DFT results

With revPBE, we obtain for YNiGe₃ (space group Cmmm) a formation energy of -0.56 eV/atom.
With r²SCAN0, we obtain for defect stannite HgIn₂Te₄ a bulk modulus of 29 GPa. Measurements on it find a bulk modulus of 29.9 GPa (defect stannite, single crystal, 77 K, ultrasonic).
Calculations on indium phosphide (InP) with RPBE yield a TO phonon at Γ of 276 cm⁻¹. Measurements on InP (F-43m) find a zone-centre TO phonon of 9.11 THz (cubic).
With SCAN, we obtain for Ni3Sn-type lanthanum trialuminide a lattice constant a of 6.702 Å and a lattice constant c of 4.573 Å. As measured, LaAl3 (P63/mmc) has a = 6.667, c = 4.616 Å (Ni3Sn type, X-ray powder diffraction).
Calculations on CaCu5-type lanthanum pentanickel (space group P6/mmm) with r²SCAN+D3 yield an elastic constant C33 of 293 GPa, an elastic constant C44 of 69.6 GPa and an elastic constant C66 of 53.7 GPa. When it is measured, the C33 is 230 GPa (hexagonal) and the C44 is 59.9 GPa (hexagonal).
Calculations on CaTaO2N (space group Pmc21) with MS2 yield a lattice constant a of 7.777 Å, a lattice constant b of 5.553 Å and a lattice constant c of 5.660 Å.
Calculations on In2BP3O12 (space group P63/m) with r²SCAN+D4 yield a lattice constant a of 8.164 Å and a lattice constant c of 7.774 Å. When In2BP3O12 (P63/m) is measured, a = 8.17, c = 7.737 Å (293 K, diffraction).
Calculations on hexagonal yttrium orthoaluminate (space group P6₃/mmc) with r²SCAN0 yield a volume of 11.6 Å³/atom. Experimentally, it has a volume of 12.34 Å³/atom (diffraction).
With DFT-r2SCAN, we obtain for NaInTe₂ (space group I4/mcm) a volume of 31.9 Å³/atom. Measurements on it find a volume of 31.53 Å³/atom (diffraction).
With revTPSS, we obtain for Ni₂TiAl (space group Fm3̄m) a volume of 12.4 Å³/atom.
With revPBE+D3, we obtain for monoclinic arsenic telluride an elastic constant C33 of 62.1 GPa, an elastic constant C44 of 62.7 GPa and an elastic constant C66 of 26.8 GPa.
Calculations on VCl3 (space group R-3) with optB86b-vdW yield a lattice constant a of 5.935 Å and a lattice constant c of 17.256 Å. In experiments on it, a = 6.012 Å (BiI3 type).
Calculations on LaAgSb2 (space group P4/nmm) with PBE0 yield a lattice constant a of 4.386 Å and a lattice constant c of 11.041 Å. When it is measured, a = 4.391, c = 10.848 Å (tetragonal ZrCuSi2-type, powder XRD).
Calculations on LiCu₃TiS₄ (space group P4̄3m) with r²SCAN+rVV10 yield a volume of 17.9 Å³/atom.
Calculations on rock-salt tin telluride (space group Fm3̄m) with HSEsol (remark: negative for an imaginary frequency, so the structure is unstable in this method; without LO-TO splitting) yield a highest zone-center phonon of -42 cm-1. Experimentally, it has a zone-centre TO phonon of 3.2 meV (rock salt, 4 K).
With DFT-PBEsol, we obtain for LuAg₂ (space group I4/mmm) a lattice constant a of 3.603 Å and a lattice constant c of 9.030 Å. When it is measured, a = 3.628, c = 9.113 Å (MoSi2 type).
With r²SCAN0, we obtain for wurtz-stannite copper zinc silicon sulfide (on the r2SCAN structure) a computed least direct gap of 3.63 eV. Experiment gives it a smallest direct gap of 3.39 eV (wurtz-stannite, single crystal, E perpendicular to c, extrapolated to 0 K, piezoreflectance).
Calculations on KCu₄AsS₄ (space group P2₁) (on the r2SCAN structure) with DD-r²SCANH with spin-orbit coupling yield a computed band gap of 2.26 eV.
With r²SCAN+D3, we obtain for CrB-type PrNi a volume of 21.8 Å³/atom. Experiment gives PrNi (Cmcm) a volume of 22.06 Å³/atom (diffraction).
Calculations on alpha-Bi2O3 (space group P21/c) with rVV10 yield a lattice constant a of 5.978 Å, a lattice constant b of 8.191 Å, a lattice constant c of 7.528 Å and a cell angle β of 112.31 degrees. When it is measured, a = 5.849, b = 8.164, c = 7.504 Å (alpha, monoclinic, 300 K, synchrotron powder XRD, on the paper's own axes).
Calculations on Heusler Pd2TiSn (space group Fm-3m) with DFT-r2SCAN yield a volume of 16.6 Å³/atom.
Calculations on alpha-Zr (space group P63/mmc) with MS2 yield a volume of 23.2 Å³/atom. When it is measured, the volume is 23.28 Å³/atom (diffraction).
Calculations on hübnerite (manganese tungstate) with DFT-PBE yield a static dielectric constant of 20.6. In the lab, it shows a static permittivity of 14.3 (298 K, component 22, at 5 to 500 kHz).
With DFT-HSE06, we obtain for Ni2Mo3O8 (space group P63mc) (on the r2SCAN+U structure) a computed band gap of 2.78 eV. As measured, Ni2Mo3O8 (P63mc) has a band gap of 1.7 eV (polar hexagonal A2Mo3O8 (kamiokite type), single crystal, optical transmittance).